First-principles data

At the r²SCAN level, Cu$_2$VSiO$_5$ in P2$_1$, no. 4 shows a largest spin moment on one atom of 1.770 μB.

According to rVV10, B2NAs in Imm2 has a formation energy of 0.34 eV per atom.

At the LDA level, PbZnS$_2$ in R3m, no. 160 shows a computed smallest direct gap of 1.499 eV.

At the LDA level, a sheet of VSe2 shows a spin polarisation near the Fermi level of -6.07 %.

According to SCAN, HfTiC$_2$ in R-3m, no. 166 has a volume of 11.2 Å³ per atom.

At the r²SCAN+rVV10 level, tin diiodide in R-3m, no. 166 shows a computed smallest direct gap of 1.976 eV. Measurements on SnI2 (layered 2H-PbI2 type (1T) monolayer, P-3m1) find a band gap of 2.9 eV (monolayer, film, scanning tunnelling spectroscopy).

According to LDA, PdNi in Pmmn, no. 59 (ferromagnetic (010) sheets with alternating magnetization) has a volume of 12.2 Å³ per atom.

According to r²SCAN, Hf2ZrSe4Te2 in P3m1 has a density of states within about 0.2 eV of the Fermi level of 0.178 states/eV per atom.